First-principles data

Formula; Space group; Case; experiment; Theory; Result
KN3 (potassium azide); C2/m; -; -; r²SCAN+rVV10; "min. optical phonon freq. (Γ point) 144 1/cm; highest Γ-point phonon frequency including LO–TO splitting 2231 1/cm"
AlTi3N2 MAX phase; -; -; -; r2SCAN; enthalpy of formation -1.51 eV atom⁻¹
CaIn2Te; I4/mmm; wavelength: 633, thickness: 10; -; PBEsol; "smallest eigenvalue of the plasma frequency tensor 4.90 eV; reflectivity at 633 nm 60 %; negative of the ratio of the real to the imaginary part of the permittivity at 633 nm 0.23; CIELAB L* 77; CIE a* 5; b* (yellowness/blueness) 14"
Fe3Si (triiron silicide); Pm-3m; element: Fe; -; r2SCAN; "maximum isomer shift difference Δδ between ⁵⁷Fe sites 0.00 mm/s; ⁵⁷Fe Mössbauer quadrupole splitting ΔEQ 0.95 mm/s"
Li6GeBr8; Fm-3m; -; -; r²SCAN+rVV10; "heavier-carrier mean m* 1.73 mₑ; ⟨m*⟩(heavier carrier)/⟨m*⟩(lighter carrier) 3.27"
BaPbSi2O6; Cmcm; -; -; an optimally tuned hybrid (PBE-based); "tuned short-range exact-exchange mixing parameter 30.4 %; spread Ω of the Wannier function used in the optimal tuning 1.22 Å²"
BeB2N2; R-3m; -; -; r2SCAN; total magnetic moment per atom 0.00 μB per atom
AgCrGeS4; Pm; -; -; r²SCANh; "Eg (r2SCANh) 1.00 eV; r²SCANh direct–fundamental gap difference 0.61 eV"
CsAgAu2S2; C2/m; -; -; a thermal average over PBEsol's bands (fitted to HSE06's); hole conductivity effective mass (HSE06 bands) 0.508 mₑ
KFeSe2; C2/c; -; -; r2SCAN; effective mass of electrons 5.03 mₑ
SrMg5As4; P-3m1; -; -; r2SCAN; volume per atom 23.1 Å³ per atom
CuCdCl3; R-3c; -; -; r²SCAN+rVV10; computed band gap 1.12 eV
KBaNb2N4; P4mm; -; -; r2SCAN; total magnetic moment per atom 0.00 μB per atom
HT-lithium cobalt dioxide; -; -; -; r²SCAN+U; static dielectric constant ε0 12.3
layered perovskite strontium pyroniobate; Cmc21; -; highest zone-centre phonon = 864.9 cm⁻¹ (300 K, Raman scattering); r2SCAN; "maximum zone-center phonon frequency without the nonanalytic correction 859 1/cm; frequency of the most intense Raman mode in the 120–400 cm⁻¹ range 215 1/cm; Raman scattering efficiency of the strongest peak in the 120–400 cm⁻¹ range 222.6 10⁻⁹ per cm and steradian; total Raman scattering efficiency in the 120–400 cm⁻¹ range (excluding LO modes) 966.4 10⁻⁹ per cm and steradian; peak area of the strongest Raman mode in the 120–400 cm⁻¹ region normalized to the area of the entire spectrum 9 %"
MgZn5O6; P3m1; -; -; r2SCAN; enthalpy of formation -1.84 eV atom⁻¹
Sn2Ta2O7; I41md; -; -; r²SCAN with independent particles and HSE06's gap, at 589 nm; "optical birefringence at λ = 589 nm (provided ħω is below the direct bandgap) 0.075; sub-direct-gap refractive index n(589 nm) 2.58"
K2NbO3(OH); Pm; -; -; r2SCAN; enthalpy of formation -2.27 eV atom⁻¹
Li2Ta8Hg3H7; I-4m2; element: H; -; a learned potential, harmonic, on a structure that the potential relaxed and DFT didn't; "MLIP-predicted lowest ω_opt(Γ) (< 0 if imaginary) 28 1/cm; ω_max(Γ) (MLIP, no LO-TO splitting) 1570 1/cm; MLIP-predicted frequency of the softest cell-doubling mode (negative for an unstable mode) -34 1/cm; frequency of the most unstable phonon mode with a machine-learned interatomic potential (negative, or 0 if all modes are stable) -34 1/cm; highest phonon frequency from a machine-learned interatomic potential 1615 1/cm"
GeSF2; I-4m2; -; -; r²SCAN+D4; total magnetic moment per atom 0.00 μB per atom
Ag4PbP10; R3m; -; -; r2SCAN; total magnetic moment per atom 0.00 μB per atom
VMnCo3Al; P3m1; -; -; r2SCAN; enthalpy of formation -0.35 eV atom⁻¹
TaMoPt4; Pmmm; -; -; r2SCAN; "spectral width of the hyperbolic region 0.00 eV; C* 1; CIELAB L* 80; CIE a* 1; b* (yellowness/blueness) -1; smallest eigenvalue of the plasma frequency tensor 3.40 eV"
Ga4SnS4; Pa-3; -; -; r²SCAN+rVV10; total magnetic moment per atom 0.00 μB per atom
Li2PdGe; Fm-3m; -; -; r2SCAN; volume per atom 13.3 Å³ per atom
2H-LiTaS2; -; -; -; r2SCAN; "ε_inf 10.89; min. optical phonon freq. (Γ point) 47 1/cm; highest Γ-point phonon frequency including LO–TO splitting 465 1/cm"
Ba3GaS4Br; I4/mcm; -; -; r²SCAN+rVV10; "maximum zone-center phonon frequency without the nonanalytic correction 355 1/cm; frequency of the most intense Raman mode in the 120–400 cm⁻¹ range 355 1/cm; Raman scattering efficiency of the strongest peak in the 120–400 cm⁻¹ range 209.8 10⁻⁹ per cm and steradian; total Raman scattering efficiency in the 120–400 cm⁻¹ range (excluding LO modes) 493.9 10⁻⁹ per cm and steradian; peak area of the strongest Raman mode in the 120–400 cm⁻¹ region normalized to the area of the entire spectrum 38 %"
BaSnS2; Cc; -; BaSnS2 (monoclinic, P21/c): band gap = 2.4 eV; HSE06; computed band gap 2.27 eV
Cs3(PF6)2I; R-3c; -; -; r²SCAN+rVV10; computed direct band gap 4.76 eV
I-copper tungsten selenide; -; -; -; rev-vdW-DF2; "density ρ 6.28 g/cm³; energy relative to competing phases 21 meV per atom"
Bi2ScAlO6; R3; -; -; r2SCAN; static dielectric constant ε0 41.3
KNa2AgBr4; P4/mmm; -; -; r²SCAN+rVV10; computed band gap 1.93 eV